First-principles data

* Al2 O8 Ta1 V1 (P2, monoclinic): DFT (r2SCAN) mean distance from the V site to its 6 nearest neighbours 1.903 Å
* Ga2 Y1 (P6/mmm, hexagonal), -3% uniaxial strain parallel to [0001]: DFT (r2SCAN) lattice constant c 4.017 Å, density 6.214 g/cm³, mean distance to the nearest neighbour 2.660 Å [measured: unstrained Ga2 Y1 (P6/mmm): a = 4.197, c = 4.094 Å (polycrystal, powder X-ray diffraction)]
* O8 Si2 Sn1 Ti1 (Immm, orthorhombic): DFT (PBE) density 4.970 g/cm³, mean distance to the nearest neighbour 1.846 Å, lattice constant a 5.761 Å, lattice constant b 6.326 Å, lattice constant c 6.431 Å, mean distance from the Ti site to its 6 nearest neighbours 1.969 Å
* InAl3P2As2 (Pmm2), -1.5% biaxial strain in the (010) plane: DFT (PBE) mean electron mass 0.31 electron masses
* fluorite-type PtSn2 (Fm-3m): DFT (PBEsol) density of states within about 0.2 eV of the Fermi level 0.347 states/eV per atom, mean Fermi velocity 8.809 10⁵ m/s, Drude plasma energy (mean over directions) 5.860 eV, resistivity times mean free path, ρλ (mean over directions) 13.97 10⁻¹⁶ Ω m²
* Ir1 O4 Rh1 (Cmmm, orthorhombic), +2.25% shear deformation between [100] and [001]: LAK density of states within about 0.2 eV of the Fermi level 0.512 states/eV per atom
* lonsdaleite-type elemental tin: DFT (PBE) (remark: without LO-TO splitting) top optical phonon 179 cm⁻¹ [measured: Sn (β-Sn, I41/amd): highest zone-centre phonon 132.5 cm⁻¹ (Γ5 mode, neutron scattering)]
* γ-Ca2SiO4 (Pnma): DFT-LDA computed band gap 4.07 eV
* Cd5HgSe3Te3 (Cm), -0.5% uniaxial strain along [100]: DFT (r2SCAN) energy relative to the unstrained cell 0.139 meV/atom, uniaxial stress, positive in tension -0.202 GPa
* S2 Se2 Sn1 W1 (Cm, monoclinic): DFT (r2SCAN) (remark: doubtful) density of states within about 0.2 eV of the Fermi level 0.228 states/eV per atom
* Hf1 Se3 Sn1 Te1 (Cm, monoclinic), under biaxial strain of +2% in the (100) plane: PBE+D3(BJ) volume 27.3 Å³ per atom
* RbCa2Nb3O10 (P4/mmm): MACE-MPA-0 (machine-learned potential) energy of formation -2.85 eV per atom
* LuScSi2O7 (C2/c): DFT (r2SCAN) computed smallest direct gap 5.041 eV
* Fe5 N6 Sn1 (C2/m, monoclinic): DFT (r2SCAN) density of states within about 0.4 eV of the Fermi level 0.607 states/eV per atom, spin polarisation near the Fermi level -33.22 %, largest spin moment on one atom 3.420 μB
* K1 Mg1 N2 Y1 (P-4m2, tetragonal), pressure: 4 GPa: DFT-LDA volume 18.9 Å³ per atom
* βII-trilithium vanadate: PBE+U volume 11.0 Å³ per atom [measured: volume 10.65 Å³/atom (diffraction)]
* Mo1 S1 Se1 (P-6m2, hexagonal), under biaxial strain of -2.4% in the (0001) plane: PBE+D3(BJ) (remark: without LO-TO splitting) top optical phonon 467 cm⁻¹ [measured: Mo1 S1 Se1 (Janus 2H-type monolayer, P3m1): highest zone-centre phonon 444 cm⁻¹ (monolayer, 10 K, Raman)]
* Al1 Ga1 N2 (P3m1, trigonal), under biaxial strain of -1.6% in the (0001) plane: DFT (r2SCAN) volume 10.7 Å³ per atom
* Nb1 S6 W2, sheet, ε<sub>xx</sub> = +2.4%, other strain components zero, x ∥ shortest lattice vector: DFT-LDA density of states within about 0.2 eV of the Fermi level 0.305 states/eV per atom, energy relative to the unstrained cell 6.590 meV/atom, uniaxial stress, positive in tension 3.134 N/m
* B2 AlRu (Pm-3m, cubic): PET-MAD-S 1.6 (machine-learned potential) (remark: without LO-TO splitting) top optical phonon 320 cm⁻¹
* ε-Ti2N (P42/mnm), +3% uniaxial strain along [100]: DFT-LDA volume 11.9 Å³ per atom [measured: unstrained Ti2N (P42/mnm): volume 12.37 Å³/atom (diffraction)]
* Bi1 In2 (P6/mmm, hexagonal): DFT (r2SCAN) volume 29.0 Å³ per atom
* scheelite-type zirconium orthogermanate: PET-MAD-S 1.6 (machine-learned potential) elastic constant C44 77.04 GPa
* cubic Laves phase ThOs<sub>2</sub>: DFT (r2SCAN) bulk modulus 223 GPa
* Si5 Sn1 (P3m1, trigonal): DFT (r2SCAN) (remark: doubtful: the gap is so narrow that the bands may be inverted) hole mass (harmonic mean over directions) 0.191 m_e
* Al8 Co3 Cu3 Ni2 (Pmm2, orthorhombic), pressure: 10 GPa: EAM (force field) volume 12.4 Å³ per atom
* Cl8 Hf3 Na2 (R-3m, rhombohedral): SevenNet-0 (machine-learned potential) lowest optical phonon at the zone centre (negative if imaginary) -99.03 cm⁻¹
* Cd1 Mg1 O3 Zn1 (P3m1, trigonal), uniaxial ε_[1-100] = +1.5%, ε<sub>⊥</sub> = 0: DFT (PBE) mean distance to the nearest neighbour 2.197 Å, shortest distance from Mg to its first shell of neighbours 2.156 Å, longest distance from Mg to its first shell of neighbours 2.184 Å
* Al2 As1 P1 (R3m, rhombohedral), -0.5% uniaxial strain parallel to [0001]: DFT-LDA volume 21.2 Å³ per atom
* SrPbTi2O6 (P4/mmm), +2% biaxial strain in the (001) plane: DFT (r2SCAN) strain normal to the (001) plane -1.330 %
* moissanite-6H (carborundum), under biaxial strain of -0.8% in the (0001) plane: mBJ hole mass (harmonic mean over directions) 0.694 m_e [measured: SiC (6H, P63mc): hole mass 1 m_e (p-type, Hall measurements)]
* Mo1 Si6 Ti1 W1 (Fmm2, orthorhombic): MACE-MPA-0 (machine-learned potential) shear modulus (Hill average) 157.1 GPa, Young's modulus (Hill average) 381.3 GPa